Calculated properties

* HfRaSe3 (space group No. 62): r²SCAN atomic volume 28.8 Å³/atom
* Hf2KN9Sc6 (space group No. 164): r²SCAN atomic volume 12.2 Å³/atom
* Z phase (CrNNb): GGA-PBEsol atomic volume 10.9 Å³/atom; vs experiment: volume = 11.36 Å³/atom (diffraction)
* Ag2CdSi2P4 (space group I-4): r²SCAN+rVV10 atomic volume 20.3 Å³/atom
* Hf8N8Te9 (space group R-3m): r²SCAN atomic volume 20.5 Å³/atom
* KMo5S8Se2 (space group No. 2): revTPSS atomic volume 23.9 Å³/atom
* BaPbSnTeSe2 (space group P3m1): r²SCAN+rVV10 atomic volume 32.4 Å³/atom
* ordered Rb1.5K0.5TeO3 (space group No. 147): r²SCAN+rVV10 atomic volume 21.2 Å³/atom